Computed values

Q: What does r2SCAN give for an Y dopant on a Ta site in A15 Ta$_3$Sn (1 of 24 replaced)?
A: The cell parameter a is 5.323 Å, the average bond length at the dopant site (14 nearest neighbors) is 3.168 Å and the per-atom volume change ΔV/V$_0$ is 1.720 %.

Q: What does PBEsol give for Ta$_2$VFe$_3$ (P6$_3$/mmc, hexagonal)?
A: The theoretical VBM–CBM gap is 0.0 eV.

Q: What does r2SCAN+SOC give for HgZn2S3 (R3m)?
A: The electron band mass is 0.14 m_0.

Task: estimate the PBEsol result for the UCoAl(10-10) surface (P-62m, hexagonal) (11.2 Å slab).
Answer: work function 3.2 eV

Q: What does HSE06 give for the BaSrPdAg(110) surface (F-43m, cubic) (16.2 Å slab)?
A: The work function is 2.1 eV.

Task: estimate the HSE12 result for the Na$_3$ScBr$_6$(0001) surface (P-31c, trigonal) (19.4 Å slab).
Answer: theoretical VBM–CBM gap 5.0 eV

Q: What does HSE06 give for the (010) surface of Hg3S2Se (Cc) (6.3 Å film)?
A: The theoretical VBM–CBM gap is 1.6 eV.

Experiment gives CaGeO3 (P-1) a formation enthalpy of -1280 kJ/mol (298 K, thermochemical tables).
Q: What does r2SCAN give for CaGeO$_3$ (C2/c, monoclinic)?
A: The enthalpy of formation is -2.5 eV/atom.